| crystal | symmetry | system | measured | functional | computed band-gap energy [eV] |
|---|---|---|---|---|---|
| PbSb2O6-type SrSb2O6 | P-31m | (11-20) surface, 8.0 Å film | bulk SrSb2O6 (P-31m): band gap 5.0 eV (powder, optical) | hybrid DFT (HSE06) | 3.5 |